DFT results

r²SCAN predicts that GaInNa$_{2}$Te$_{4}$ (space group I-42m, #121) has an average electron effective mass of 0.16 m0.
r²SCAN predicts that zinc telluride (ZnTe) (uniaxial strain ε = +1.6% along [111]) has a theoretical min. direct gap of 1.695 eV. Experimentally, unstrained ZnTe (F-43m) has a band gap of 2.26 eV (bulk).
MN15-L gives Ge$_{3}$Pb$_{5}$ (space group P-43m, #215) a N(E) within ~0.2 eV of E$_{F}$ of 0.209 states/eV per atom.
PBEsol gives ZnCuYCa (space group F-43m, #216) a C44 of 36.07 GPa, a directionally averaged bare plasma frequency of 4.510 eV, a ρ$_{0λ}$ averaged over transport directions of 13.37 10⁻¹⁶ Ω m², a Poisson's ratio (Voigt–Reuss–Hill average) of 0.274, a longitudinal sound velocity v$_{l}$ (polycrystalline) of 4.403 km s⁻¹ and a polycrystalline transverse sound velocity of 2.457 km s⁻¹.
SCAN predicts that Pt$_{2}$Mg$_{2}$Ca (space group I4/mmm, #139) has a N(E) within ~0.2 eV of E$_{F}$ of 0.337 states/eV per atom.
r²SCAN predicts that RhTaNb$_{2}$ (space group P4/mmm, #123) has a N(E) within ~0.2 eV of E$_{F}$ of 0.861 states/eV per atom, an average band velocity magnitude at E$_{F}$ of 3.866 10⁵ m/s, a directionally averaged bare plasma frequency of 5.265 eV, a Drude ħω_p (ab-plane component) of 5.556 eV, an unscreened plasma frequency along c of 4.630 eV and a ρ$_{0λ}$ averaged over transport directions of 8.710 10⁻¹⁶ Ω m².
PBEsol predicts that wurtzite indium antimonide (space group P6$_{3}$mc, #186) (remark: without LO-TO splitting) has an ω$_{max}$(Γ) of 174 cm-1. In the lab, InSb (zincblende, F-43m) shows a highest zone-centre phonon of 179.6 cm⁻¹ (300 K, polarized micro-Raman).
PBEsol+D3(BJ) predicts that Al3B4N7 (space group R3m) has a hole conductivity effective mass (directional harmonic mean) of 0.904 m0.
HSE06 gives AgIn$_{4}$LaS$_{8}$ (space group R3m, #160) a cell volume per atom of 24.4 Å³/atom.
PET-OMAD-S (machine-learned potential) gives Rb2HgSnTe4 (space group I-42m) a cell volume per atom of 44.6 Å³/atom.
HSEsol predicts that SnGe3 (space group R3m) has a theoretical E$_{gap}$ of 0.00 eV.
DSH predicts that YRa2AsO6 (space group Fm-3m, No. 225) has a theoretical min. direct gap of 6.507 eV.